Calculated properties

formula	space group	system	theory	remark	volume per atom [Å^3/atom]	experiment
ZnSn2CdO4	No. 44	-	SevenNet-l3i5+D3(BJ) (machine-learned potential)	-	16.5	-
ZrScRu	Pmmm	-	GGA-PBEsol	-	18.4	-
SnGeSeTe	No. 160	-	r²SCAN	-	28.2	-
GaAuY	No. 12	-	HSE12s+SOC	-	20.7	-
Ga4Se3S	P3m1	-	r2SCAN+D3(BJ)	-	23.7	-
In5Ga3Te4Se4	P3m1	at 2 GPa	HSE06+D3	-	28.8	-
Pd2Si3Ge	No. 224	-	r²SCAN	-	16.5	-
C2H5N11O2	No. 2	at a pressure of 4.5 GPa	rVV10	-	8.8	C2H5N11O2 (P-1) at ambient pressure: volume 10.44 Å³/atom (153 K, diffraction)
TaNb2SiGe5	No. 5	-	PET-OMat-S (machine-learned potential)	-	16.2	-
Ni2Pt3Co2	No. 8	-	MACE-MPA-0 (machine-learned potential)	-	13.3	-
Co3N2	No. 139	-	GGA-PBEsol	-	8.7	-
Al4PtNiCo2	No. 25	-	r²SCAN	doubtful	12.4	-